Within PET-OMat-S (machine-learned potential), In2AgAu3Sn3 [P3m1] (remark: without LO-TO splitting) is found to have a highest Γ-point phonon frequency of 139 1/cm.

Within r2SCAN, V2GaGe [P6_3/mmc] is found to have a ρ_calc of 6.498 g/cm³, a mean NN distance of 2.470 Å, a lattice parameter a of 3.378 Å, a c of 12.63 Å and an average distance from the Ge site to its 6 nearest neighbors of 2.428 Å.

Within HSE06, Mo2Ru7Co [P3m1] is found to have a calculated E_gap of 0.0 eV.

Within r²SCANh, BaSeBr [Immm] (at the lattice parameters of BaSBr) is found to have a calculated E_gap of 2.6 eV.

Within LDA, Na3InCl6 [R3] (at 2 GPa) is found to have a cell volume per atom of 22 A^3/atom.

Within PBEsol, Sn2C3Si3 [Amm2] is found to have a heat of formation of 0.7 eV per atom.

Within SOGGA, Na4ZnAs2 [R-3m] is found to have a heat of formation of -0.3 eV per atom.

Within r2SCAN, La3Ni2 [I4/mmm] is found to have a heat of formation of -0.2 eV per atom.

SrIrFe [Imma] was studied in PBEsol, where its magnetic moment equals 0.9 Bohr magnetons per atom.

CuAl8 [I4/mmm] ((001) in-plane biaxial strain of -1%) was studied in r2SCAN, where its cell volume per atom equals 15 A^3/atom.

Within r²SCAN+rVV10, MgY3Ga2 [P4/mmm] is found to have a density of electronic states g(E) within roughly 0.2 eV on either side of the Fermi level of 0.534 states/eV per atom.

Experimentally, FeZn13 (C2/m) has a = 13.408, b = 7.605, c = 5.074 Å (X-ray diffraction, on the paper's own axes). Experimentally, unstrained FeZn13 (monoclinic, C2/m) has a density of 7.18 g/cm³. FeZn13 [C2/m] ((001) in-plane biaxial strain of -1.2%) was studied in r2SCAN, where its lattice parameter a equals 10.48 Å, its lattice parameter b equals 7.395 Å, its c equals 5.044 Å, its ρ_calc equals 7.833 g/cm³, its mean NN distance equals 2.531 Å and its shortest Zn–neighbor distance in the first coordination shell equals 2.522 Å.

Sr3WO6 [C2/m] was studied in HSE06, where its effective mass of electrons equals 0.95 m0.

Within PBEsol, Li3PSe4 [I-42m] is found to have a wavenumber of the lowest-lying optical phonon at the Brillouin zone centre (negative if imaginary) of 43.86 1/cm, an ε_∞ (isotropic average) of 5.401 and an orientationally averaged refractive index in the long-wavelength limit of 2.324.

Within HSE06, ZnMoF6 [R-3] is found to have a highest spin moment of any atom of 1.732 μ_B.

Pd2AuCuSn4 [P-3m1] was studied in AM05, where its heat of formation equals -0.4 eV per atom.

AgAlSe2 [Amm2] was studied in HSE06, where its density of electronic states g(E) within roughly 0.4 eV on either side of the Fermi level equals 0.077 states/eV per atom.

Within r2SCAN, Ir2Ni [P-3m1] ((11-20) in-plane biaxial strain of +1.5%) is found to have a cell volume per atom of 13 A^3/atom.

ZnHg4Se2Te3 [I-4m2] was studied in SevenNet-l3i5 (machine-learned potential), where its compression modulus equals 39 GPa.

Mn5FeCo4 [P4/mmm] was studied in PBEsol, where its cell volume per atom equals 11 A^3/atom.

NbS [P-6m2] was studied in HSE06, where its density of electronic states g(E) within roughly 0.2 eV on either side of the Fermi level equals 0.511 states/eV per atom and its avg. Fermi velocity v_F equals 7.172 10⁵ m/s.

Within revPBE0, Zr2S3Se [Pm] is found to have a calculated minimum vertical band gap of 2.373 eV.

Within PBEsol, Sc3HfCo4 [Pmmm] ((001) in-plane biaxial strain of -0.75%) is found to have a maximum first-shell Hf–neighbour separation r_max of 2.653 Å and a strain component in the direction normal to (001) of 0.666 %.

Pd2Au5AgHg [P1] was studied in LDA, where its calculated E_gap equals 0.0 eV.